DFT results

HSE06+D3(BJ) run on CuSiO3 (Pmma), -0.5% biaxial strain in the (001) plane (remark: not the ground state) finished: theoretical energy gap = 3.8 eV [measured: unstrained CuSiO3 (dehydrated dioptase, R-3): band gap 3.52 eV (powder, 300 K, UV-VIS reflectance)]
MS-PBEl run on B31 NiSi, +2% biaxial strain in (100), no Poisson relaxation finished: theoretical energy gap = 0.0 eV [measured: unstrained NiSi (Pnma): band gap 0 eV (a metal, no gap)]
HSE06 run on LaBiO2Cl2 (P4mm, #99) finished: theoretical energy gap = 3.6 eV
HSE06 run on CaGaH5 (F-43m, #216) finished: theoretical energy gap = 3.7 eV
HSE06 run on In2Ga4NP4As (P1, #1), under biaxial strain of -0.5% in the (100) plane finished: theoretical energy gap = 1.1 eV
r2SCAN run on CdSiP2 chalcopyrite finished: theoretical energy gap = 1.6 eV [measured: band gap 2.2 eV]
HISS+SOC run on Mg2HgZn2Se5 (I-4m2), at 1.5 GPa finished: theoretical energy gap = 2.2 eV
HSE06+D3(BJ) run on InGaSSe (Cm) finished: theoretical energy gap = 2.0 eV
DD-r2SCANH run on YTaO4 (I-4m2, #119), in the unit cell of ScTaO4 finished: theoretical energy gap = 5.2 eV [measured: unstrained YTaO4 (phase not stated): optical gap 5.1 eV (absorbance spectrum)]
r2SCANh run on Ga4Al2Sb3As3 (P-4m2) finished: theoretical energy gap = 1.1 eV
HSE06 run on wurtzite CdS, -1.5% strain along [1-100], no Poisson relaxation finished: theoretical energy gap = 2.0 eV [measured: unstrained CdS (P63mc): band gap 2.42 eV (bulk)]
B1WC run on Ag2Ga2Te3S (C2, #5) finished: theoretical energy gap = 1.3 eV